First-principles data

Compound & Symmetry & System & Method & Remark & Result & measured \\
\hline
Ba2ZrTiO6 & P4/mmm & - & SCAN & - & volume 13.8 Å³/atom & - \\
GaN$_4$ & C2/m & - & HSE06 & - & lowest optical phonon at the zone centre (negative if imaginary) 194.7 cm⁻¹ & - \\
RhAu$_8$ & I4/mmm & - & PBEsol & - & calculated band gap 0.00 eV & - \\
CrPd$_2$Zn$_6$ & C2/m & - & r2SCAN & doubtful: it includes the strain energy of another functional's geometry & energy of formation -0.23 eV/atom & - \\
C$_6$H$_{10}$O$_6$ & C2 & under 6 GPa & PBEsol+D3 & - & hole mass (harmonic mean over directions) 1.879 m_e & - \\
Al$_3$B$_3$Sb$_4$As$_2$ & P3m1 & -0.8% isotropic strain within the (0001) plane & r2SCAN & - & strain normal to the (0001) plane 0.314 % & - \\
AlIn2N2P & P3m1 & +1.12% shear strain between [11-20] and [1-100] & r2SCAN & - & mean distance to the nearest neighbour 2.100 Å; shortest distance from Al to its first shell of neighbours 1.860 Å; longest distance from Al to its first shell of neighbours 2.131 Å & - \\
TiV$_2$CrN$_4$ & P2/m & - & MACE-MPA-0 (machine-learned potential) & - & volume 8.7 Å³/atom & - \\
HfAgSi2 & P4/nmm & on the lattice of HfCuSi2 & MS0 & - & density of states within about 0.2 eV of the Fermi level 0.340 states/eV per atom & - \\
Ta$_2$Au & C2/m & - & PBEsol & - & volume 17.4 Å³/atom & - \\
Cr$_2$Ga$_2$SeS$_5$ & Cm & non-spin-polarized & r2SCAN & doubtful: it includes the strain energy of another functional's geometry & energy relative to the ferromagnetic start 2070 meV per Cr atom & - \\
Fe$_2$Sb$_3$ & R-3c & -0.75% isotropic strain within the (0001) plane & PBEsol & - & calculated band gap 0.00 eV & - \\
NbMoSe$_4$ & Pmma & - & PET-OMAD-S (machine-learned potential) & doubtful: it includes the strain energy of another functional's geometry & energy of formation -0.81 eV/atom & - \\
Ir$_8$Ge & I4/mmm & - & PBEsol & - & energy of formation 0.09 eV/atom & - \\
Bi2GeN2O2 & P-3m1 & - & HSE06 & - & mean electron mass 0.44 m_e & - \\
Nb$_5$Co$_2$ & I4/mmm & - & PBEsol & - & calculated band gap 0.00 eV & - \\
Mg3GaSn4 & Pmmm & - & BEEF-vdW & - & volume 24.5 Å³/atom & - \\
C13H17F2N5O2Pt & P-1 & - & rVV10 & - & volume 9.4 Å³/atom & - \\
NiIr$_2$Si$_2$ & P-3m1 & - & PBEsol & - & density of states within about 0.2 eV of the Fermi level 0.548 states/eV per atom & - \\
MgTaIr$_2$ & P4/mmm & - & HSE06 & doubtful: the cell is unstable against strain in DFT & elastic constant C11 123.2 GPa; elastic constant C12 403.2 GPa; elastic constant C13 111.0 GPa; elastic constant C33 308.0 GPa; elastic constant C44 91.28 GPa & - \\
NiWSe$_4$ & P2/c & +1.5% strain along [100], no Poisson relaxation & HISS & - & density of states within about 0.4 eV of the Fermi level 0.454 states/eV per atom & - \\
AgGa2S3I & Cm & - & AK13 & doubtful & mean electron mass 0.50 m_e & - \\
CaCoNiSi$_2$ & P4$_2$/mmc & - & HSE06 & - & calculated band gap 0.00 eV & - \\
thiourea (CH4N2S) & Pnma & at 2 GPa & vdW-DF & doubtful & hole mass (harmonic mean over directions) 1.166 m_e & - \\
Li$_2$CdIn & Fm-3m & - & LDA & - & density of states within about 0.2 eV of the Fermi level 0.263 states/eV per atom; mean Fermi velocity 12.77 10⁵ m/s; shear modulus (Hill average) 30.40 GPa; Young's modulus (Hill average) 75.31 GPa; elastic constant C11 65.29 GPa; elastic constant C12 39.43 GPa & - \\
GeSe2 & Pa-3 & - & rev-vdW-DF2 & - & energy of formation -0.10 eV/atom & GeSe2 (P21/c): formation enthalpy -102 kJ/mol (by combustion calorimetry in fluorine) \\
TaNbAsN & Cm & - & PET-MAD-S 1.6 (machine-learned potential) & - & lowest optical phonon at the zone centre (negative if imaginary) 125.7 cm⁻¹ & - \\
GaAl3SbAs3 & P3m1 & +1.2% biaxial strain in the (0001) plane & PBEsol & - & volume 24.9 Å³/atom & - \\
Pb$_3$HfTi$_2$O$_9$ & Pm & - & revTPSS & doubtful & mean electron mass 1.02 m_e & - \\
ZrPtPb & F-43m & - & HSE06 & - & longitudinal speed of sound in a polycrystal 4.242 km/s; transverse speed of sound in a polycrystal 2.278 km/s; elastic Debye temperature 269.2 K & - \\
cubic perovskite KMnCl$_3$ & - & under 1 GPa & PET-OMat-S (machine-learned potential) & - & volume 25.2 Å³/atom & - \\
S & Cmcm & - & HSEsol & - & calculated smallest direct gap 1.999 eV & - \\